{"compound": "Al3 Hf3 Pd2 Rh1", "system": "(10-10) film, about 12 Å thick, orientation given in the ordered crystal's axes, with platinum in place of the outermost palladium", "method": "DFT-r2SCAN", "WF [eV]": 4.12}
{"compound": "orthorhombic Co2 Cr1", "space_group": "Cmcm", "method": "PET-OMat-S (machine-learned potential)", "heat of formation [eV per atom]": 0.02}
{"compound": "tetragonal Ag2 In1 Y3", "space_group": "P4/mmm", "system": "(101) facet, t_film = 10.3 Å", "method": "DFT (LDA)", "remark": "doubtful: it includes the strain energy of another functional's geometry", "specific surface energy [J/m^2]": 1.41}
{"compound": "monoclinic Ir1 P2", "space_group": "P21/c", "system": "(010) facet, t_film = 14.5 Å", "method": "DFT-r2SCAN", "specific surface energy [J/m^2]": 1.88}
{"compound": "orthorhombic F1 H4 K5", "space_group": "Immm", "method": "HISS", "calculated band gap [eV]": 5.18}
{"compound": "monoclinic ordered ScTe0.75Se0.25", "space_group": "C2/m", "method": "PET-MAD-S 1.6 (machine-learned potential)", "heat of formation [eV per atom]": -1.44}
{"compound": "La2GeMoO8", "space_group": "I-4", "system": "neutral O vacancy (next to 1 Mo), 24-atom cell, from the pure elements", "method": "DFT-PBEsol", "defect formation enthalpy ΔHf [eV]": 5.05}
{"compound": "tetragonal Au4 Ba2 Mg1 Zn3", "space_group": "P-4m2", "system": "neutral Ba monovacancy, 30-atom cell, chemical potentials of the pure elements", "method": "DFT-PBEsol", "defect formation enthalpy ΔHf [eV]": 3.03}
{"compound": "monoclinic Fe2 Hf3 Si4", "space_group": "C2/m", "system": "neutral Fe-on-Si antisite (next to 1 Fe and 2 Si), cell size N_atoms = 36", "method": "MVS", "remark": "doubtful: the cells may be in different spin or electronic states, so their differences needn't come from the stated change", "DOS within ~0.4 eV of EF [states/eV per atom]": 0.541, "net magnetic moment of the simulation cell (spin only) [μ_B]": 12.54}
{"compound": "RbKSb2S4", "space_group": "C2", "system": "Ge substituting for Sb (site 2 of 2), 1 in 8", "method": "DFT-HSE06", "calculated largest gap near EF [eV]": 1.274, "calculated E_gap (HOMO-LUMO) [eV]": 1.274, "net magnetic moment of the simulation cell (spin only) [μ_B]": 1, "largest local magnetic moment (spin contribution) [μ_B]": 0.204}
{"compound": "PtS2", "system": "Fe substituting for Pt in a sheet, 8.33% Fe", "method": "DFT-r2SCAN", "distance between the outermost atomic planes [Å]": 2.492, "mean dopant-site bond length (CN = 6) [Å]": 2.321, "relative change in area per atom [%]": -0.844}
{"compound": "orthorhombic Au6 Cu5 In4 Pd1", "space_group": "Fmmm", "method": "DFT-PBEsol", "remark": "doubtful", "DOS within ~0.4 eV of EF [states/eV per atom]": 0.344, "mixing energy relative to Pd3Au3In2 and Cu3Au3In2 in the Pmmm structure [meV atom⁻¹]": 4.096}
{"compound": "cubic Co1 Fe2 Ge1", "space_group": "F-43m", "system": "Al on the Co site, 1 out of 8", "method": "DFT-r2SCAN", "DOS within ~0.4 eV of EF [states/eV per atom]": 0.518, "degree of spin polarisation around EF [%]": -21.04, "net magnetic moment of the simulation cell (spin only) [μ_B]": 44.14, "largest local magnetic moment (spin contribution) [μ_B]": 2.840}
{"compound": "ZrNi2Si", "space_group": "P63/mmc", "system": "(10-10) surface, 10.2 Å film", "method": "BEEF-vdW", "WF [eV]": 3.87}
{"compound": "SnHgS2", "space_group": "P-3m1", "system": "(11-20) surface, 9.1 Å film", "method": "TM", "calculated band gap [eV]": 0.53}
{"compound": "monoclinic Ge2 S8 Si1 Sn1", "space_group": "P2", "method": "DFT-r2SCAN", "remark": "doubtful", "mh* (harmonic average over directions) [m0]": 1.417}
{"compound": "hexagonal Cu5 In1", "space_group": "P-62m", "method": "DFT-r2SCAN", "mean atomic volume [Å³ per atom]": 13.0}
{"compound": "HfScNbB6", "space_group": "P-6m2", "method": "DFT-PBEsol", "B0 [GPa]": 260}
{"compound": "orthorhombic Gd1 Li1 O2", "space_group": "Pnma", "system": "(100) facet, t_film = 11.3 Å", "method": "HSEsol", "largest local magnetic moment (spin contribution) [μ_B]": 6.850}
{"compound": "MgRuO4", "space_group": "P21/c", "system": "(001) surface, 10.0 Å film", "method": "MS0", "DOS within ~0.2 eV of EF [states/eV per atom]": 0.703}
{"compound": "monoclinic Hf2 Si2 Ti1", "space_group": "C2/m", "method": "DFT-r2SCAN", "DOS within ~0.4 eV of EF [states/eV per atom]": 0.586}
{"compound": "Fr2SnI4", "space_group": "I4/mmm", "method": "PET-MAD-S 1.6+D3(BJ) (machine-learned potential)", "mean atomic volume [Å³ per atom]": 51.7}
{"compound": "orthorhombic AgInS2", "system": "(100) facet, t_film = 14.0 Å", "method": "DFT-r2SCAN", "conduction band minimum below the vacuum level [eV]": 4.82}
{"compound": "Ba5Ta4O15", "space_group": "P-3m1", "system": "Nb substituting for Ba (site 1 of 3), 1 in 5", "experiment": "undoped Ba5Ta4O15 (P-3m1): band gap 3.98 eV (powder, UV-vis diffuse reflectance)", "method": "BLYP", "calculated largest gap near EF [eV]": 1.851, "calculated E_gap (HOMO-LUMO) [eV]": 0.722}